DFT results

1. AuIrS2 (R-3m): DFT-PBEsol (remark: without LO-TO splitting) top zone-centre optical mode 462 cm⁻¹
2. Si1 Zn2 (Fm-3m, #225), biaxially strained by +1% in the (001) plane: DFT (LDA) (remark: without LO-TO splitting) top zone-centre optical mode 255 cm⁻¹
3. Ta4Re (R-3m): hybrid DFT (HSE06) (remark: without LO-TO splitting) top zone-centre optical mode 197 cm⁻¹
4. In2 Ni1 Pd1 (P4/mmm, #123): DFT (LDA) (remark: without LO-TO splitting) top zone-centre optical mode 201 cm⁻¹
5. Zn2TiO4 (P-3m1): rigid-ion Morse (force field) (remark: without LO-TO splitting) top zone-centre optical mode 842 cm⁻¹ [expt.: Zn2TiO4 (alloy, Fd-3m): highest zone-centre phonon 721 cm⁻¹ (295 K, polarized Raman)]
6. Ge2 Hf1 O8 Sn1 (Imm2, #44): DFT-PBEsol (remark: without LO-TO splitting) top zone-centre optical mode 820 cm⁻¹
7. PdCo8 (I4/mmm), +1% biaxial strain in the (001) plane: DFT (r2SCAN) (remark: without LO-TO splitting) top zone-centre optical mode 264 cm⁻¹
8. Cu1 P1 S1 (Pmn21, #31): DFT-PBEsol (remark: without LO-TO splitting) top zone-centre optical mode 482 cm⁻¹